Q: What does MACE-MPA-0 (machine-learned potential) give for orthorhombic CaCl2 in Pnnm (+1% biaxial strain in the (100) plane)?
A: The average volume per atom is 29.5 Å^3/atom.
As measured, unstrained CaCl2 (Pnnm) has a volume of 28.09 Å³/atom (diffraction).

Task: estimate the GGA-PBEsol result for RhPt3Al6 in P3m1.
Answer: average volume per atom 15.7 Å^3/atom

Task: estimate the GGA-PBE result for Ag2PtF6 in P-3m1 (remark: doubtful).
Answer: hole effective mass m_h* harmonically averaged over directions 7.299 m_0

Q: What does r²SCAN give for cubic lanthanum oxide in Ia-3 ((111) biaxial strain, ε = +0.8%)?
A: The average volume per atom is 18.6 Å^3/atom.
Experimentally, unstrained La2O3 (Ia-3) has a volume of 18.62 Å³/atom (diffraction).